Calculated properties

r²SCAN gives CrWN2 [Pmm2] (+1% uniaxial strain along [010]) a DOS within ~0.2 eV of EF of 0.639 states/eV per atom, an average electron speed at the Fermi level of 3.287 10⁵ m/s, an energy relative to the unstrained structure of 1.661 meV/atom and a uniaxial stress (+ tensile, − compressive) of 6.094 GPa.
GGA-PBEsol predicts that ordered Si0.5Ge0.5 [No. 166] has a shear modulus (VRH average) of 56.65 GPa, a VRH Young's modulus of 137.8 GPa, an elastic tensor component C11 of 165.3 GPa, an elastic tensor component C12 of 44.28 GPa and an elastic tensor component C13 of 34.80 GPa.
GGA-PBEsol gives cesium hexaiodotellurate [No. 225] an average volume per atom of 43 A^3/atom.
WC gives FeNi3 [No. 59] (+3% (001) biaxial strain) a theoretical bandgap energy of 0.0 eV.
PET-MAD-S 1.6 (machine-learned potential) predicts that Nb2TaZr2N5 [No. 160] has a softest optical mode frequency at q = 0 (negative if unstable) of 83.06 cm⁻¹.
GGA-PBEsol gives sodium lanthanum titanate [No. 121] (remark: doubtful) a me* of 0.70 m_0.
MACE-MPA-0 (machine-learned potential) gives TiNbO4 [No. 123] (+1.6% [001] uniaxial strain) an energy relative to the unstrained structure of 3.728 meV/atom and a uniaxial stress (+ tensile, − compressive) of 7.340 GPa.
r²SCAN predicts that monoclinic hafnium dioxide [No. 14] (-0.75% (001) biaxial strain) has an average volume per atom of 11 A^3/atom. Experimentally, unstrained HfO2 (P21/c) has a volume of 11.53 Å³/atom (diffraction).